Computed values

hexagonal ILiO3, with r2SCAN cell and atomic positions by r2SCAN with independent particles and HSE06's gap, where absorption reaches 1 per μm (remark: by direct transitions alone, 0.08 eV above the indirect gap) → calculated optical bandgap (Eg^opt) 5.33 eV; vs measured: band gap = 4.43 eV (experimental indirect gap at room temperature)
rock-salt PbTe (Fm-3m) by optB86b-vdW → elastic modulus C33 120 GPa, elastic modulus C44 13.8 GPa, elastic modulus C66 13.8 GPa; vs measured: C44 = 13.22 GPa (altaite, 298 K)
CuCrO2 (R-3m) by r2SCAN+U → spin moment of chromium 2.44 μB; vs measured: ordered moment = 2.8 μB (for Cr, give or take 0.2, the largest moment of an elliptical helix, at 5 K, by neutron diffraction, on a single crystal)
Ge3Sc5 (P63/mcm, No. 193) by PET-OMATPES (a learned potential that was trained on r2SCAN), at its own relaxed structure and not DFT's → average volume per atom 20.2 Å³/atom